First-principles data

We ran r²SCAN+D3(BJ) on GaAlNBi (Pmn2₁, no. 31) ((010) biaxial strain, ε_∥ = +3.6%, ε_⊥ = 0) and found that its average nearest-neighbor distance is 2.137 Å, its minimum distance from N to its nearest neighbors is 1.878 Å and its maximum distance from N to its first-shell neighbors is 2.027 Å.

When In3S4 (Cmmm) (-3% uniaxial strain along [010]) is calculated with PET-MAD-S 1.6 (machine-learned potential), the volume is 22.4 Å³ per atom. When unstrained In3S4 (Fd-3m) is measured, the volume is 22.02 Å³/atom (diffraction).

When BiCaSe₂Br (C2/m, no. 12) is calculated with r²SCAN, the minimum distance from Se to its nearest neighbors is 2.721 Å and the maximum distance from Se to its first-shell neighbors is 3.172 Å.

We ran PBEsol on Al₅GaInP₇ (R3m, no. 160) and found that its elastic stiffness coefficient c33 is 161.4 GPa, its elastic stiffness coefficient c44 is 38.45 GPa, its Voigt-Reuss-Hill Poisson ratio ν_VRH is 0.275, its Vickers hardness (empirical model) is 6.638 GPa, its speed of sound (longitudinal, polycrystalline) is 6.854 km s⁻¹ and its aggregate shear-wave velocity V_S is 3.816 km s⁻¹.